compound	symmetry	system	measured	theory	remark	result
trigonal Cr1 K2 O2	P-3m1	-	-	r²SCAN+rVV10	-	V/N 18.7 Å^3/atom
Mn2GaGe	I4mm	-	-	r²SCAN+rVV10	-	computed bandgap energy 0.00 eV
NbRh2Zn	I4/mmm	-	-	r²SCAN+D3(BJ)+SOC	-	V/N 14.3 Å^3/atom
orthorhombic As3 Ga2 N3 Sb4	Pmm2	-	-	PET-OMAD-S (machine-learned potential)	-	V/N 19.7 Å^3/atom
monoclinic S2 Se2 Sn7 Te3	C2/m	-	-	r²SCAN+SOC	doubtful: it includes the strain energy of another functional's geometry	enthalpy of formation -0.32 eV/atom
monoclinic C2 Sr1	C2/m	-	C2 Sr1 (I4/mmm): volume 19.09 Å³/atom (diffraction)	DFT (r2SCAN)	-	V/N 19.4 Å^3/atom
orthorhombic Hf1 Mg2 Pt4 Sc1 Sr2	C222	-	-	hybrid DFT (HSE06)	-	enthalpy of formation -0.94 eV/atom
Pd3Al	Pm-3m	-	-	hybrid DFT (HSE06)	-	computed bandgap energy 0.00 eV
monoclinic Ag3 Ni1	C2/m	-	-	DFT (LDA)	-	D(E) averaged from about 0.4 eV below to about 0.4 eV above E_F 0.709 states/eV per atom; largest atomic spin magnetic moment 0.000 Bohr magnetons
rhombohedral Bi3 Sb1 Se2 Te4	R3m	-	-	DD-r²SCANH	-	computed bandgap energy 0.85 eV
orthorhombic N4 Sc2 W1	Fddd	-	-	r²SCAN+D3(BJ)	doubtful	ε_∞ (isotropic average) 7.355; long-wavelength index of refraction (isotropic average) 2.712
cubic Ag1 B1 C4 P4	P-43m	-	-	PET-OMAD-S (machine-learned potential)	-	V/N 27.4 Å^3/atom
orthorhombic Hf1 Mn3 Ti2 V6	Immm	-3.6% equibiaxial strain in (001)	-	hybrid DFT (HSE06)	-	D(E) averaged from about 0.4 eV below to about 0.4 eV above E_F 0.639 states/eV per atom; energy relative to the unstrained structure 45.15 meV per atom; direction-averaged in-plane stress σ_ip (positive for tension) -15.45 GPa
trigonal As3 Ga4 In2 Sb3	P3m1	-	-	PET-OMat-S+D3(BJ) (machine-learned potential)	-	V/N 27.7 Å^3/atom
rock-salt ScSe	Fm-3m	-	volume 20.09 Å³/atom (diffraction)	optB88-vdW	-	V/N 20.5 Å^3/atom
orthorhombic Cu2 Ni1 W1	Pmmm	-	-	SOGGA	-	computed bandgap energy 0.00 eV
monoclinic I4 K2 Sr1	C2/m	-	-	DFT-PBEsol	-	Debye temperature (elastic) 96.88 K
monoclinic ordered Hf0.5Zr0.5O2	Pc	+0.5% equibiaxial strain in (001)	-	DFT (r2SCAN)	-	maximum first-shell bond length around zirconium 2.270 Å; strain perpendicular to the (001) plane -0.340 %
tetragonal ordered Ga0.4Al0.6As	I-4m2	-	-	PET-MAD-S 1.6 (machine-learned potential)	without LO-TO splitting	top zone-centre optical mode 393 1/cm
tetragonal Ag2 Br3 I1 Na2	P4/mmm	-	-	PET-OMAD-S (machine-learned potential)	-	Voigt–Reuss–Hill shear modulus 11.35 GPa; modulus of elasticity (Hill average) 30.53 GPa; highest Γ-point phonon frequency of the simulation cell 209.3 1/cm; ν_VRH 0.345; speed of sound (longitudinal, polycrystalline) 3.058 km/s; transverse elastic wave velocity in the polycrystal 1.488 km/s
cubic K1 Na1 Se1	F-43m	-	-	DFT-PBEsol	-	Voigt–Reuss–Hill shear modulus 7.85 GPa; modulus of elasticity (Hill average) 20.90 GPa; highest Γ-point phonon frequency of the simulation cell 185.6 1/cm; mixing enthalpy with respect to Fm-3m Na2Se and Fm-3m K2Se 46.06 meV per atom; ν_VRH 0.332; speed of sound (longitudinal, polycrystalline) 3.556 km/s
monoclinic B1 In2 N1 P2	Cm	-	-	hybrid DFT (HSE06)	-	computed bandgap energy 0.47 eV
monoclinic Ag2 S1 Se3 Si1 Zn1	Cm	-2.4% equibiaxial strain in (100)	-	rev-vdW-DF2	-	computed bandgap energy 0.50 eV
rhombohedral Ga1 In3 N5 Y1	R3m	-	-	GW (G0W0 from HSE06)	-	computed bandgap energy 1.12 eV